| Crystal | Space group | Case | Functional | Result | measured |
|---|---|---|---|---|---|
| body-centered cubic Li | - | -2.4% strain applied along the [001] axis | MEAM (force field) | cell volume per atom 21.5 A^3/atom | unstrained Li (Im-3m): volume = 21.05 Å³/atom (20 K, diffraction) |
| Hg₃PtSn₈ | Pm-3m | - | DFT (LDA) | calculated electronic band gap 0.00 eV | - |